[DFT-PBE] Pb3P2O8 (Cm): volume = 14.8 Å³ per atom; vs measured: Pb3P2O8 (C2/c): volume 13.72 Å³/atom (diffraction)
[r²SCAN+U] CrWMo2O6 (R3): volume = 11.4 Å³ per atom
[DFT-r2SCAN] CoBe4B (F-43m): magnetic moment = 0.00 μB per atom
[r²SCAN+U+rVV10] NiCsBr3 (P6_3/mmc): density = 4.78 g/cm³, energy above competing phases = -47 meV/atom
[DFT-r2SCAN] Mo5Ti5Ge2B4 (Cm), species: O2: energy given off on taking up O2 = 9.75 eV per molecule, mass that the first step takes up as O2 = 1.5 %
[DFT-r2SCAN] BaGe2S5 (Cm): formation energy = -0.96 eV per atom
[r²SCAN+rVV10] BeNiO3 (R3m): shear modulus = 68 GPa, Young's modulus = 166 GPa
[DFT-r2SCAN] GaCo4Ca2Si3 (P4mm): density = 5.15 g/cm³, energy above competing phases = 43 meV/atom, cohesive energy = 4.45 eV/atom, states at Fermi level = 0.40 per eV per atom